intermetallic BaSrPt (P3m1, no. 156), (11-20) facet, 6.6 Å film
functional: rev-vdW-DF2
remark: doubtful: it includes the strain energy of another functional's geometry
surface energy: 0.62 J/m2

intermetallic YbPb (P4/mmm, no. 123), (110) facet, 7.5 Å film
functional: HISS
work function: 3.68 eV

Pt2Se3Te (P21/m, no. 11), freestanding sheet, 3 layers
functional: HSE06+D3(BJ)
computed band gap: 0.00 eV

tin mercury sulfide (SnHg3S4) (I-42m, no. 121)
functional: r2SCAN
mean electron effective mass: 0.31 m_e

MgCd5Te6 (P2), In substituting for Cd (site 3 of 3), 1 in 10
functional: r2SCAN
remark: doubtful
substitution energy: 0.91 eV

cesium rubidium chromium selenide (Cs2RbCr3Se6) (Cm, no. 8)
functional: r2SCAN+rVV10
largest spin moment on one atom: 3.126 μB
energy of mixing from RbCrSe2 and CsCrSe2 in the R3m structure: 4.206 meV/atom

In3GaSe3S, neutral Se-on-S antisite in a sheet, 32-atom cell
functional: r2SCAN
remark: doubtful
electron affinity: 4.27 eV

strontium indium aluminum silicide (Sr3InAlSi2) (Imm2, no. 44)
functional: PBEsol
remark: without LO-TO splitting
highest zone-center phonon frequency: 363 cm-1

LiCNS (Pnma, no. 62), (010) facet, 3.6 Å film
functional: PBEsol
ionization energy: 6.54 eV

Ag2MnSiS4 (I-42m)
functional: HSE06
formation energy: -0.66 eV/atom

intermetallic SrRhSn (P4/nmm, no. 129), neutral B interstitial defect (B_i), 24-atom cell
functional: LAK
density of states within about 0.4 eV of the Fermi level: 0.712 states/eV per atom

intermetallic Pd4Ag3Cu (C2/m, no. 12), substitutional Hg impurity at the Ag site (HgAg) (next to 4 Ag and 8 Pd), 1 in 12
functional: SevenNet-0 (machine-learned potential)
substitution energy: -0.33 eV

barium strontium zirconium oxide (BaSrZr2O6) (I-42m, no. 121), (100) facet, 11.6 Å film
functional: TPSS
ionization energy: 5.79 eV

stannite ZnCu2SiTe4, substitutional Co impurity at the Si site (CoSi), 1 in 4
functional: r2SCAN
remark: doubtful: the moment doesn't fit the electron count, so bands are partly filled on this k-mesh
net spin moment of the cell: 2.199 μB
largest spin moment on one atom: 2.114 μB

Ge2STe (Cc, no. 9), neutral S vacancy (VS), 32-atom cell, from the pure elements
functional: PBEsol
formation energy: 1.85 eV

intermetallic Y6Ru5Ag (Immm, no. 71), (001) facet, 14.3 Å film
functional: TASK
density of states within about 0.2 eV of the Fermi level: 0.696 states/eV per atom

Sr2Ca2Mg (I4/mmm), (110) surface, 5.9 Å film
functional: r2SCAN+SOC
work function: 2.62 eV

Fe3Co2Ga3 (R3m), neutral Co-on-Ga antisite (site 3 of 3), 48-atom cell, from the pure elements
functional: PBEsol
remark: doubtful
formation energy: 0.89 eV

RuPt5 (P4/mmm)
functional: PET-OMAD-S (machine-learned potential)
formation energy: 0.00 eV/atom

NbVO5 (Pmn21), Hf substituting for Nb, 25% Hf
functional: r2SCAN+rVV10
net spin moment of the cell: 1 μB
largest spin moment on one atom: 0.767 μB

niobium nickel boride (NbNiB2) (Pnma, no. 62), substitutional Al impurity at the Ni site (AlNi), 25% Al
functional: r2SCAN
lattice constant a: 6.127 Å
lattice constant b: 3.107 Å
lattice constant c: 8.199 Å
mean distance from the doped site to its 5 nearest neighbours: 2.197 Å
change in volume per atom: 2.088 %

intermetallic Zr3Rh2PdAl3 (P-62m, no. 189)
functional: PBEsol
bulk modulus: 156 GPa

iron cobalt nickel silicide (Fe2Co5Ni2Si) (P4/mmm, no. 123), (110) facet, 5.2 Å film
functional: PBEsol
net magnetic moment: 1.33 μB/atom

intermetallic Zr6FeCo5 (Cmmm, no. 65), (010) facet, 6.7 Å film
functional: PBEsol+DMFT
largest lasting moment of a d shell in the paramagnet: 0.459 μB
largest instantaneous moment of a d shell: 1.809 μB
mass enhancement of the quasiparticles: 1.432

intermetallic IrNi6Cu (P4/mmm, no. 123), substitutional Pt impurity at the Ni site (PtNi) (next to 4 Ir and 8 Ni), 1 in 24
functional: PBEsol
lattice constant a: 3.583 Å
lattice constant c: 6.957 Å
mean distance from the doped site to its 12 nearest neighbours: 2.568 Å
change in volume per atom: 1.785 %

Pt3Y8PSe4 (R-3m, no. 166), neutral Pt self-interstitial (Pt_i), 32-atom cell, from the pure elements
functional: r2SCAN
remark: doubtful: it includes the strain energy of another functional's geometry
formation energy: 1.09 eV

zirconium nickel silicide (Zr3Ni4Si4) (Immm, no. 71)
functional: r2SCAN
formation energy: -0.92 eV/atom

intermetallic Co2Ni2IrAl5 (C2/m, no. 12)
functional: HSE06
formation energy: -0.67 eV/atom

Co2WSi2 (Fmmm)
functional: LDA
density of states within about 0.4 eV of the Fermi level: 0.721 states/eV per atom

CaPtN (P42/mmc), neutral N vacancy, 24-atom cell
functional: r2SCAN
mean outward shift of the defect site's first shell of neighbours: -0.364 Å
largest shift of a host atom: 0.364 Å

CaFePN (P4/nmm), (100) surface, 5.4 Å film
functional: HSE06
remark: doubtful: it includes the strain energy of another functional's geometry
surface energy: 1.20 J/m2

yttrium orthotantalate (I41md, no. 109)
functional: SevenNet-0 (machine-learned potential)
formation energy: -3.21 eV/atom
experimental value: YTaO4 (M' monoclinic, P2/c): formation enthalpy = -2067 kJ/mol (powder, 298 K, oxide melt solution calorimetry with literature oxide enthalpies)